First-principles data

Crystal  Space group  experiment  Functional  Remark  net magnetic moment μ [μB per atom]
PbCu₂HgTe₂S₂  C2  -  r2SCAN+rVV10  -  0.00
NaCa2OsO6  P21/c  -  DFT-r2SCAN  the magnetic order is undecided  0.10
Cd₂Si₂BiAs₃  C2  -  DFT-HSE06  -  0.00
V₂AlN  P6₃/mmc  -  DFT-PBEsol  -  0.00
iridarsenite (IrAs₂)  -  -  DFT-r2SCAN  -  0.00
LaBiO₂I₂  P4mm  -  r2SCAN+D4  -  0.00
InNb3O9  P21  -  DFT-PBEsol  -  0.00
Sc₉Ni₅Ge₈  Immm  -  DFT-r2SCAN  -  0.00
AlZr₄N₃  P6₃/mmc  -  DFT-r2SCAN  -  0.00
Fe₃Co₄Ge  P4/mmm  -  DFT-r2SCAN  -  1.97
Tm₃Ni₂Hg₂  Cmmm  -  r2SCAN+rVV10  4f moments left out  0.00
rankinite (Ca₃Si₂O₇)  -  -  DFT-r2SCAN  -  0.00
Cu₂CdIn₂Se₅  C222₁  -  DFT-HSE06  -  0.00
CaS  F-43m  -  DFT-r2SCAN  -  0.00
Fe₃Si  P4/mmm  Fe3Si (Fm-3m): saturation moment per atom = 1.2 μB (saturation magnetization)  DFT-r2SCAN  -  1.78
Hf₂Pd₃P₃  Pnma  -  DFT-PBEsol  -  0.00
tetragonal Zn₂TiO₄  -  -  DFT-r2SCAN  -  0.00
TbScS₃  Pnma  -  DFT-r2SCAN  4f moments left out  0.00
NdFe₂Al  Pmma  -  r2SCAN+rVV10  4f moments left out; the magnetic order is undecided  1.03
LaTi₄Se₈  R-3m  -  DFT-r2SCAN  the magnetic order is undecided  0.22
Sc₄GeS₂  R-3m  -  r2SCAN+rVV10  -  0.21
Sr2MnMoO6  I4/mmm  -  DFT-r2SCAN  -  0.32
Sr₂AuGe₃  Fmmm  -  DFT-r2SCAN  -  0.00
PbBi₂O₅  Pnma  -  r2SCAN+rVV10  -  0.00
Hf₃Si₂  P4/mbm  -  r2SCAN+rVV10  -  0.00
LaHgPb  P6₃/mmc  -  DFT-r2SCAN  -  0.00
Ga₈BiAs₇  F-43m  -  DFT-r2SCAN  -  0.00
Zn(N3)2  P21/c  -  HSE06+D3  -  0.00
Y₃CSe₂  P-3m1  -  rev-vdW-DF2  -  0.00
SrGa₂Sb₂O₇  R32  -  DFT-HSE06  -  0.00
Ho5S7  C2/m  -  DFT-r2SCAN  4f moments left out  0.00
MgBe₂Se₃  Cc  -  DFT-r2SCAN  -  0.00